Simulation summary

crystal; space group; case; functional; result; measured
AlB₂; P6/mmm, No. 191; -; r2SCAN; atomic volume 8.4 Å³ per atom; -
RhAl2; Cmcm; -; BEEF-vdW; ΔEf -0.75 eV per atom; -
Ta2O5; Pmmn; +3% biaxial strain in the (001) plane; PBEsol; atomic volume 14.5 Å³ per atom; unstrained Ta2O5 (Pmmm): volume 12.73 Å³/atom (diffraction)
RbAlPH; P63mc; -3% biaxial strain in the (0001) plane; HSE06; "cell parameter a 3.850 Å; c 13.03 Å; calculated density 2.867 g cm⁻³; average nearest-neighbor distance ⟨dNN⟩ 2.092 Å; minimum first-shell distance around Al 1.664 Å; maximum distance from Al to its first-shell neighbors 1.664 Å"; -